Calculated properties

A-type lanthanum oxide by LDA (VWN) => calculated band gap 3.73 eV; vs experiment: band gap 5.4 eV
VW (#227), on the lattice of TaW by DFT-LDA => DOS within ~0.2 eV of EF 1.078 states/eV per atom, mean Fermi velocity ⟨vF⟩ 4.432 10⁵ m/s
LiMgSb (P63mc) by r²SCANh => calculated Eg (direct) 2.420 eV
Al7P2AsSb4 (R3m) by GGA-PBEsol => calculated Eg (direct) 0.333 eV
t-selenium, -2.25% biaxial strain in the (10-10) plane by HSE06+D3 => average volume per atom 29.2 Å3/atom; vs experiment: unstrained Se (P3121): volume 26.10 Å³/atom (diffraction)
CdMgS3Zn (#156), -1.2% biaxial strain in the (0001) plane by MACE-MPA-0 (machine-learned potential) => E_strain 2.206 meV per atom, mean biaxial stress (tension positive) -1.289 GPa
Pt2Pd2In (Immm) by HSE => DOS within ~0.2 eV of EF 0.458 states/eV per atom
CsHNaP (#156), at 1 GPa by GW (G0W0@HSE06) => calculated band gap 2.92 eV
scheelite lutetium niobate (#88) by LAK (remark: doubtful: it includes the strain energy of another functional's geometry) => ΔEf -3.55 eV atom⁻¹
BeTe2Zn (#156) by r²SCAN => average volume per atom 25.6 Å3/atom
CuRuZn2 (#123) by DFT-LDA => calculated band gap 0.00 eV
KS4Se4 (#82) by DFT-LDA (remark: doubtful: it includes the strain energy of another functional's geometry) => ΔEf -0.09 eV atom⁻¹
Co4Rh (#87) by HSE => ΔEf -0.21 eV atom⁻¹
ordered CdSe0.2Te0.8 (#160) by PET-OMat-S (machine-learned potential) => average volume per atom 35.0 Å3/atom
As4CdIn2Pb (#121) by HSE => calculated band gap 0.00 eV
CGe2Si4Sn (#8) by PET-OMAD-S (machine-learned potential) => average volume per atom 19.0 Å3/atom